At the r2SCANh level, cubic cobalt(II,III) oxide shows an elastic stiffness coefficient c33 of 318 GPa, an elastic stiffness coefficient c44 of 118 GPa and an elastic stiffness coefficient c66 of 118 GPa.
At the SCAN level, yttrium chloride (C2/m) shows a cell parameter a of 6.920 Å, a lattice parameter b of 11.913 Å, a c-axis lattice parameter of 6.502 Å and an angle β between lattice vectors a and c of 110.16 degrees. When YCl3 (C2/m) is measured, a = 6.92, b = 11.94, c = 6.44 Å (diffraction, on the paper's own axes).